Calculated properties

1. B2Co2Nd (space group I4/mmm, tetragonal): GGA-PBEsol average DOS within approximately ±0.2 eV of the Fermi level 1.641 states/eV per atom, spin polarization near the Fermi level 77.17 %, maximum site-projected spin moment 3.096 μ_B
2. Ti3Au5 (space group P4/mmm): WC average DOS within approximately ±0.4 eV of the Fermi level 0.875 states/eV per atom, spin polarization near the Fermi level 12.59 %, maximum site-projected spin moment 0.355 μ_B
3. Ca4ZnCu5Al2 (space group Amm2): OFR2 (remark: doubtful: it includes the strain energy of another functional's geometry) formation enthalpy -0.20 eV/atom
4. AgCu4Sn (space group F-43m, cubic), V_Ag^{0} center, 24-atom cell: r²SCAN average DOS within approximately ±0.4 eV of the Fermi level 0.387 states/eV per atom
5. Ru2Al3 (space group I4/mmm), Mo substituting for Al (next to 6 Al and 8 Ru), 1 in 15: r²SCAN average DOS within approximately ±0.4 eV of the Fermi level 0.222 states/eV per atom
6. Ta4Ru5Zn (space group P4/mmm), (110) surface, 8.9 Å film: LDA (remark: doubtful) average DOS within approximately ±0.2 eV of the Fermi level 0.591 states/eV per atom
7. Al6Ge5 (space group R-3c): r²SCAN calculated widest DOS gap near the Fermi level E_F 0.675 eV, calculated HOMO-LUMO energy gap ΔE_HL 0.675 eV
8. CMo4N4Ta (space group P3m1, trigonal), V_Mo^{0} center (site 4 of 4), 40-atom cell: r2SCAN+D3(BJ) average DOS within approximately ±0.4 eV of the Fermi level 0.411 states/eV per atom
9. ilmenite-type CuO3V (space group R-3, rhombohedral), Zr_Cu center, 1 in 8: r²SCAN a-axis length 4.980 Å, unit-cell parameter c 14.10 Å, ⟨d_NN⟩ (dopant site, 6-fold coordination) 2.104 Å, ΔV_atom/V_atom 2.376 %
10. LaRh4Si4Sm (space group Cmmm, orthorhombic): GGA-PBEsol calculated band gap 0.00 eV
11. Cs3F6Ga (space group R-3, rhombohedral), (11-20)-oriented surface, 13.4 Å film: LDA valence band maximum below the vacuum level 6.84 eV
12. Ga2In2S3Se3 (space group C2, monoclinic): PET-OMAD-S (machine-learned potential) (remark: without LO-TO splitting) highest phonon wavenumber at q = 0 (without LO–TO splitting) 317 1/cm
13. NbIrZn (space group P-62m): HSE average DOS within approximately ±0.4 eV of the Fermi level 0.574 states/eV per atom
14. CuGdGe (space group P63/mmc, hexagonal), (11-20)-oriented surface, 8.4 Å film: HSE (remark: doubtful: it includes the strain energy of another functional's geometry) specific surface energy 1.53 J m⁻²
15. Au8CuGe2 (space group C2/m, monoclinic), N_i^{0} center, 33-atom cell: r²SCAN average DOS within approximately ±0.4 eV of the Fermi level 0.292 states/eV per atom
16. AlGaGeO5 (space group Cmc21, orthorhombic): LDA (remark: doubtful: it includes the strain energy of another functional's geometry) energy relative to the composition-weighted average of Ga2GeO5 and Al2GeO5 in their Cmcm forms 4.62 meV/atom
17. MnS2 (manganese disulfide) (space group P63mc, hexagonal), two-dimensional (2D) nanosheet, 4 layers: LDA average DOS within approximately ±0.2 eV of the Fermi level 0.558 states/eV per atom, spin polarization near the Fermi level -11.92 %, maximum site-projected spin moment 2.575 μ_B
18. TaCoSi (space group Pnma): AM05 average DOS within approximately ±0.4 eV of the Fermi level 0.461 states/eV per atom
19. Cd6SSe5 (space group P31m, trigonal), (10-10)-oriented surface, 6.4 Å film: HSE valence band maximum below the vacuum level 6.43 eV
20. Ir2PdSi2 (space group P4/mbm, tetragonal), V_Ir^{0} center, 40-atom cell: r2SCAN+SOC average DOS within approximately ±0.4 eV of the Fermi level 0.332 states/eV per atom
21. MoPd4 (space group R-3m, rhombohedral), V_Mo^{0} center, 35-atom cell, Pd-rich: r²SCAN ΔE_f 0.95 eV
22. Al4As4CdSe (space group R3m, rhombohedral): LAK harmonic average of the effective mass of holes over crystal directions 0.353 m0
23. Rh3Y7 (space group P63mc, hexagonal), V_Y^{0} center (site 2 of 3), 40-atom cell: r²SCAN mean radial displacement of the defect's first coordination shell (positive outward) 0.008 Å, maximum atomic displacement in the host lattice 0.142 Å
24. Cu6LaPd6 (space group C2/m, monoclinic), V_Pd^{0} center (site 3 of 3), 26-atom cell, from the pure elements: HSE (remark: doubtful: it includes the strain energy of another functional's geometry) ΔE_f 1.72 eV
25. PtS2 (platinum(IV) sulfide) (space group R-3m, rhombohedral), two-dimensional (2D) nanosheet, 1 layer: HSE06+D3 calculated band gap 2.75 eV [experiment: PtS2 (P-3m1): optical gap = 1.6 eV (nanostructure, 1 layer)]
26. PoTe3Y4 (space group Pm-3m, cubic): r2SCAN+SOC volume 29.9 Å³/atom
27. AgBaFTe (space group P4/nmm, tetragonal), Mn_Ag center, 1 in 8: DD-RSH-CAM (remark: doubtful: the moment doesn't fit the electron count, so bands are partly filled on this k-mesh) calculated widest DOS gap near the Fermi level E_F 2.532 eV, calculated HOMO-LUMO energy gap ΔE_HL 0.000 eV, total magnetic moment per cell 4.25 μ_B, maximum site-projected spin moment 4.607 μ_B
28. Bi2O5Rb2 (space group P1, triclinic): r²SCAN Poisson's ratio from the Hill-averaged bulk and shear moduli 0.276, polycrystalline P-wave velocity 2.842 km/s, polycrystalline transverse sound velocity 1.580 km/s, Debye temperature (elastic) 190.4 K
29. CdSe2TeZn2 (space group P3m1, trigonal), V_Cd^{0} center, 24-atom cell, from the pure elements: r2SCAN-L (remark: doubtful: it includes the strain energy of another functional's geometry) ΔE_f 2.81 eV
30. Hf4STe9Zr (space group Cm, monoclinic), two-dimensional (2D) nanosheet, 1 layer: r2SCAN+D3(BJ) average DOS within approximately ±0.2 eV of the Fermi level 0.165 states/eV per atom
31. SrBiAsS6 (space group P312): HSE (remark: doubtful: the cell and its end members may not have kept one structure) energy relative to the composition-weighted average of SrBi2S6 and SrAs2S6 in their P-31m forms 17.03 meV/atom
32. C6Hf5Sc (space group C2/m, monoclinic), vanadium atom occupying a Hf lattice site (site 1 of 3), 1 in 20: r²SCAN a-axis length 5.665 Å, lattice parameter b 9.801 Å, unit-cell parameter c 5.665 Å, ⟨d_NN⟩ (dopant site, 6-fold coordination) 2.223 Å, ΔV_atom/V_atom -1.243 %